compound; symmetry; system; observed; functional; cell volume per atom [Å^3/atom]
tetragonal Pb2CuWO6; I4/m; +1% uniaxial strain along [001]; -; DFT (PBEsol); 12.7
rhombohedral Gd2Au6Zn3; R-3c; -; -; PBE+U; 19.9
SnGe7; P-43m; -; -; GFN1-xTB (tight binding); 25.2
rock-salt TlBr; Fm-3m; -; TlBr (Pm-3m): volume 31.52 Å³/atom (diffraction); PET-OMAD-S (machine-learned potential); 35.2
Ta3AlC2 MAX phase; -; -1% biaxial strain in the (0001) plane; unstrained Ta3AlC2 (P63/mmc): volume 13.32 Å³/atom (293 K, diffraction); DFT (PBE); 13.2
orthorhombic tridymite (SiO2); C2221; -2% biaxial strain in the (001) plane; unstrained SiO2 (C2221): volume 15.08 Å³/atom (diffraction); non-SCC DFTB (tight binding); 13.4
layered perovskite Rb2MnF4; -; -; -; PET-OMat-S (machine-learned potential); 18.7
monoclinic Lu2Pb2O7; C2/m; -; -; SevenNet-l3i5 (machine-learned potential); 17.0
trigonal Sc2GaN3; P-3m1; -; -; DFT (PBE); 10.9
orthorhombic Ti2NbN3; Immm; -; -; rev-vdW-DF2; 9.9
SrZrN2; R-3m; -2.4% biaxial strain in the (0001) plane; -; DFT (PBE); 14.1
rhombohedral In3AlAs4; R3m; +0.75% biaxial strain in the (0001) plane; -; DFT (PBEsol); 27.6
orthorhombic Zr3TiS8; Pmm2; -; -; DFT (r2SCAN); 24.3
hexagonal Li2AuAgSn2; P-6m2; +2% biaxial strain in the (0001) plane; -; DFT (LDA); 18.9
cubic Ga3O4; Fd-3m; +0.8% uniaxial strain along [001]; -; DFT (PBE); 11.4
tetragonal Ga5PSb4; P4/mmm; at 1.5 GPa; -; DFT (LDA); 20.0
triclinic Hf3ZrO8; P1; +1% biaxial strain in the (001) plane; -; MACE-MPA-0 (machine-learned potential); 11.6
TiSiN2O; Cm; -; -; DFT (PBE); 13.4
InGaAlP3; Cm; -; -; GFN1-xTB (tight binding); 23.1
tetragonal Nb2IrCo; P4/mmm; -; -; DFT (PBE); 15.1
tetragonal Al2PAs; P-4m2; -; -; DFT (r2SCAN); 21.6
orthorhombic PtNi3Al4; Cmmm; -; -; DFT (PBEsol); 12.4
trigonal GaAlN2; P3m1; +2% uniaxial strain along [0001]; -; DFT (r2SCAN); 11.1
monoclinic NaLiMn3O6; C2; -; -; DFT (PBEsol); 10.5